First-principles data

1. Ag2SnSe2Te (Cmc21), P = 0.5 GPa: PBE0-1/3 V/N 29.3 Å^3/atom
2. In7Te10 (R32), biaxially strained by -0.75% in the (0001) plane: PBEsol V/N 35.0 Å^3/atom [observed: unstrained In7Te10 (R32): volume = 35.52 Å³/atom (diffraction)]
3. In8AlGaP6Sb4 (C2): r²SCAN V/N 28.1 Å^3/atom
4. Ti4W5 (P-3m1), biaxially strained by +2% in the (10-10) plane: r²SCAN V/N 16.3 Å^3/atom
5. Hf3WN6 (Cmc21): r²SCAN V/N 12.1 Å^3/atom
6. Mg2SnHg2S5 (R3m), P = 4 GPa: PBEsol V/N 19.0 Å^3/atom
7. Sc3Hf3MnTeSe (P-6), ferromagnetic configuration: PBEsol V/N 19.6 Å^3/atom
8. In3S (Imm2): r²SCAN V/N 26.6 Å^3/atom
9. TaTiNi2 (P4/mmm): TM V/N 13.7 Å^3/atom
10. V2MoSi5C8 (R3m): PET-OMAD-S (machine-learned potential) V/N 10.9 Å^3/atom
11. Cu7Ag (P-6m2): EAM (force field) V/N 12.8 Å^3/atom
12. Mg2La3Sn (Cmmm), -1.2% strain applied along the [010] axis: PBEsol V/N 29.3 Å^3/atom
13. Ga2TeS (P-3m1), -1.6% uniaxial strain along [1-100]: HSE06+D3 V/N 26.1 Å^3/atom
14. CoPd4Al5 (P4/mmm): MACE-MPA-0 (machine-learned potential) V/N 13.8 Å^3/atom
15. Mg2Zn3S5 (Imm2): r²SCAN V/N 20.7 Å^3/atom
16. Pd8Zn2Pb (C2/m): PET-OMat-S (machine-learned potential) V/N 15.8 Å^3/atom